## CdZn<sub>3</sub>S<sub>4</sub> (No. 38)
SevenNet-l3i5 (machine-learned potential) results
softest optical mode frequency at q = 0 (negative if unstable): 31.71 cm^-1

## tetragonal ZrTaV2Ge2 (P4mm)
DFT-PBEsol results
softest optical mode frequency at q = 0 (negative if unstable): 93.86 cm^-1
phonon-limited in-plane resistivity ρ<sub>ab</sub> at 300 K: 21.26 μΩ cm
300 K lattice-scattering resistivity along c: 44.77 μΩ cm
EPC constant λ: 0.311
electronic MFP λ<sub>e</sub> (T = 300 K): 6.771 nm

## L12 Co<sub>3</sub>Ta (No. 221)
DFT-HSE06 results
cell volume per atom: 11.5 Å³/atom
expt.: volume 12.36 Å³/atom (diffraction)

## GaOs (No. 221)
r2SCAN+rVV10 results
mean density of states in a window of roughly ±0.2 eV centred on E<sub>F</sub>: 0.687 states/eV per atom
mean Fermi velocity ⟨v<sub>F</sub>⟩: 6.562 10⁵ m/s

## Sn<sub>4</sub>AuCo (No. 123)
DFT-PBEsol results
ρ(300 K): 17.3 μΩ cm

## Fe4TiSi3 (P4/mmm)
DFT-HSE06 results
cell volume per atom: 10.5 Å³/atom

## HgCdS<sub>2</sub> (No. 160), on the lattice of CdHgSe2
DFT-r2SCAN results
mean nearest-neighbour (NN) spacing: 2.662 Å
average of the 4 shortest interatomic distances from the S site: 2.667 Å

## CuNiLa<sub>2</sub>C (No. 123), on the lattice of La2NiZnC
DFT-r2SCAN results
magnetization M: 0.00 μB/atom

## FeRuZrGe (No. 216)
AM05 results
remark: doubtful: the gap is so narrow that the bands may be crossed or inverted
computed E<sub>gap</sub>: 0.02 eV

## khatyrkite (CuAl<sub>2</sub>)
DFT-r2SCAN results
cell volume per atom: 14.4 Å³/atom
expt.: volume 14.96 Å³/atom (diffraction)

## Li<sub>2</sub>Rb<sub>2</sub>TeSe (No. 74)
mBEEF results
ΔH<sub>mix</sub> relative to RbLiTe (P4/nmm) and RbLiSe (P4/nmm): 11.55 meV/atom

## Zn<sub>2</sub>HgCd<sub>3</sub>Te<sub>6</sub> (No. 8)
DFT-PBEsol results
remark: without LO-TO splitting
highest-frequency Γ mode without LO–TO splitting: 178 cm^-1

## Pb3Si4 (R-3m)
PET-MAD-S 1.6 (machine-learned potential) results
formation energy per atom: 0.40 eV/atom

## PdCs<sub>2</sub>H<sub>2</sub> (No. 139)
PET-OMat-S (machine-learned potential) results
remark: without LO-TO splitting
highest-frequency Γ mode without LO–TO splitting: 1588 cm^-1

## wurtzite cadmium monosulfide (No. 186), -1% uniaxial strain along [1-100]
DFT-r2SCAN results
lattice parameter along the a axis: 4.142 Å
length of lattice vector c: 6.789 Å
ρ<sub>calc</sub>: 4.722 g/cm^3
mean nearest-neighbour (NN) spacing: 2.543 Å
shortest bond length from S to its first coordination sphere: 2.543 Å
longest S–X distance (X = first-shell neighbor): 2.551 Å
expt.: unstrained CdS (hexagonal, P63mc): a = 4.136, c = 6.713 Å, density 4.82 g/cm³ (298 K)

## MoTa<sub>3</sub> (No. 65)
DFT (LDA) results
mean density of states in a window of roughly ±0.2 eV centred on E<sub>F</sub>: 1.037 states/eV per atom